Computed values

According to PBEsol on HSE06 bands + SOC, niobium nitride (NbN) [I4₁md] (-2.4% biaxial strain in the (001) plane) has a hole mobility at 300 K (mean over directions) of 361.4 cm²/(V s), a hole mobility at 300 K (in the strained plane, on average) of 464.5 cm²/(V s) and a hole mobility at 300 K (normal to the strained plane) of 155.1 cm²/(V s).

Experiment gives unstrained ZnSiP2 (I-42d) a hole mobility of 25 cm²/(V s) (295 K). According to PBEsol on HSE06 bands + SOC, chalcopyrite zinc silicon phosphide (+1.5% biaxial strain in the (001) plane) (remark: doubtful) has a hole mobility at 300 K (mean over directions) of 565.5 cm²/(V s) and a hole mobility at 300 K (normal to the strained plane) of 738.8 cm²/(V s).

According to PBEsol on HSE06 bands + SOC, Ti₂Pt₂GeSi [R3m] has a hole mobility at 300 K (mean over directions) of 74.16 cm²/(V s), a hole mobility at 300 K (in the basal plane) of 77.66 cm²/(V s), a hole mobility at 300 K (along c) of 67.15 cm²/(V s), a hole mobility at 300 K (along the stress) of 67.15 cm²/(V s) and a hole mobility at 300 K (across the stress, on average) of 77.66 cm²/(V s).

According to PBEsol on HSE06 bands + SOC, Sc₃AlN₄ [R3̄m] (remark: doubtful) has a hole mobility at 300 K (mean over directions) of 441.2 cm²/(V s) and a hole mobility at 300 K (in the basal plane) of 317.0 cm²/(V s).